Calculated properties

formula  space group  case  functional  volume [Å³ per atom]  experiment
C16H10HgN4O2  P-1  at 3 GPa  r2SCAN+D3(BJ)  9  C16H10HgN4O2 (P-1) at ambient pressure: volume 10.44 Å³/atom (85 K, diffraction)
Ga2Pd5Sr  Immm, No. 71  -  PBEsol  17  -
Ta3W2Mo4  P-3m1  -  HSE06  16  -
ZnCu2O4  I41/a, No. 88  -  r2SCAN  10  -
PdNiSn4  P4/mmm  +2.25% uniaxial strain along [001]  r2SCAN  22  -
TaLaMg2O6  C2/m, No. 12  -  r2SCAN  13  -
AuRbF6  R-3, No. 148  -  r2SCAN+rVV10  15  -
RbNaCdTe2  C2  -  PBEsol  34  -
CTe2  P42/mnm, No. 136  pressure: 1.5 GPa  LDA  27  -
SrCaNb2O6  P4/mmm  -  MACE-MPA-0 (machine-learned potential)  13  -
ZnPbSe2  Pmmn, No. 59  -  r2SCAN+rVV10  27  -
RuMg2H6  Fm-3m, No. 225  pressure: 3 GPa  PET-OMat-S (machine-learned potential)  8  -
SiO2  P1, No. 1  -  PBEsol  17  volume 14.74 Å³/atom (diffraction)
ZnCd5S3Te3  Cm, No. 8  -  MACE-MPA-0 (machine-learned potential)  30  -
Cu3HgPd  C2/c, No. 15  -  r2SCAN  14  -
CrPTe3  C2/m, No. 12  -  rev-vdW-DF2  27  -
Ge2S3H2  R-3  -  HSE06+D3  22  -
HgCs2Se2  C2/m, No. 12  -  r2SCAN  44  HgCs2Se2 (Pbam): volume 39.83 Å³/atom (100 K, diffraction)
Ga4N3P  Amm2, No. 38  -  GFN1-xTB (tight binding)  15  -
Ir2MnCe2  C2/m, No. 12  -  PET-OMat-S (machine-learned potential)  21  -
ZrTe  P63mc  -  PBEsol  27  ZrTe (P-6m2): volume 23.68 Å³/atom (diffraction)
TaP  Cmcm, No. 63  -2% (001) biaxial strain  LDA  14  -
W2C  P-31m, No. 162  -  PET-OMat-S (machine-learned potential)  13  -
AgInSb  I4mm  -  HSE06  24  -